Calculated properties

formula & symmetry & case & theory & remark & result & expt. \\
\hline
CaBeZn₂S₄ & No. 121 & - & PET-OMat-S (machine-learned potential) & - & second-order elastic constant C44 32.11 GPa; ν_VRH 0.352; longitudinal wave velocity of the polycrystalline aggregate 5.253 km/s; polycrystalline shear wave velocity 2.507 km/s; Debye temperature from elastic constants 306.4 K & - \\
BaYSb & I4/mmm & on the lattice of BaYBi & LAK & - & density of electronic states g(E) within roughly 0.2 eV on either side of the Fermi level 1.293 states/eV per atom & - \\
Kr & No. 194 & +2% uniaxial strain along [1-100], other dimensions held & HSE06+D3 & - & lowest zone-center optical phonon frequency (negative if imaginary) 16.60 cm-1 & - \\
PtNi & R-3m & spins ferromagnetic & WC & - & net magnetic moment μ 0.45 Bohr magnetons per atom & Ni0.5Pt0.5 (alloy, Fm-3m): saturation moment per atom 0.22 μB (average moment per atom) \\
BaSnZr₂O₆ & No. 38 & - & WC & - & formation enthalpy -3.05 eV atom⁻¹ & - \\
Mg2PbCl6 & P-31m & +3% biaxial strain in the (0001) plane & hybrid DFT (HSE06) & - & average volume per atom 26.0 Å³ per atom & - \\
Cu3O2 & R-3m & - & MACE-MPA-0 (machine-learned potential) & - & average volume per atom 13.9 Å³ per atom & - \\
Cr2AlInSe6 & Cm & spins alternating (001) planes & hybrid DFT (HSE06) & - & net magnetic moment μ 0.00 Bohr magnetons per atom & - \\
KCdCO₃H & No. 187 & - & HSE06@PBE & - & calculated VBM–CBM gap 2.80 eV & - \\
YBrClI & No. 2 & -0.5% uniaxial strain along [010] & HSE06+D3(BJ) & - & electron effective mass m* 1.12 m₀ & - \\
BaYRe₄P₄ & No. 123 & at 3 GPa & PBEsol+SOC & - & density of electronic states g(E) within roughly 0.2 eV on either side of the Fermi level 0.565 states/eV per atom & - \\
ZrSiC₂ & No. 186 & - & DFT (r2SCAN) & - & ρ 4.444 g/cc; mean distance to the closest neighbouring atom 1.954 Å; a 3.374 Å; c-axis lattice parameter 10.87 Å; average of the 4 shortest interatomic distances from the Zr site 2.144 Å & - \\
La₂Rh₄GaAl₃ & No. 115 & - & AM05 & - & calculated VBM–CBM gap 0.00 eV & - \\
MgFe2Pd9 & I4/mmm & - & DFT-PBEsol & - & formation enthalpy -0.21 eV atom⁻¹ & - \\
Ge₂Sn₄Se₅Te & No. 156 & +3% shear strain between [1-100] and [11-20] & N12 & - & energy relative to the unstrained structure 2.083 meV/atom; τ 0.832 GPa & - \\
AgAuGa₂Se₄ & No. 82 & - & DFT-PBEsol & - & formation enthalpy -0.35 eV atom⁻¹ & - \\
KHf₂PbO₆ & No. 15 & - & DFT-PBEsol & - & formation enthalpy -2.57 eV atom⁻¹ & - \\
GeHfO4 & Amm2 & - & DFT-PBEsol & without LO-TO splitting & ω_max(Γ) 992 cm-1 & - \\
Ag₂In₂GaSn₃ & No. 21 & -1% biaxial strain in the (100) plane & HSEsol & doubtful: it relaxed to a cell whose proportions differ from the given one's by over 8% & calculated VBM–CBM gap 0.00 eV & - \\
GaAl₃N₃Sb & No. 8 & - & DFT (r2SCAN) & - & ρ 4.123 g/cc; mean distance to the closest neighbouring atom 1.980 Å; a 12.06 Å; lattice constant b 3.158 Å; c-axis lattice parameter 8.078 Å; conventional unit-cell parameter β 124.6 degrees & - \\
Sc3SbIn2F14 & Imm2 & - & sX-LDA & - & calculated VBM–CBM gap 4.52 eV & - \\
AuScBrI3 & P1 & - & rVV10 & - & average volume per atom 38.4 Å³ per atom & - \\
AgPbBi2Te4 & P2/m & at 2 GPa & DFT-PBEsol & - & average volume per atom 29.3 Å³ per atom & - \\
MgCoIrSn & No. 216 & - & HLE17 & - & density of electronic states g(E) within roughly 0.2 eV on either side of the Fermi level 0.436 states/eV per atom; Fermi velocity averaged over the Fermi surface 6.109 10⁵ m/s; degree of spin polarisation around EF -6.02 %; largest on-site spin moment 1.304 Bohr magnetons & - \\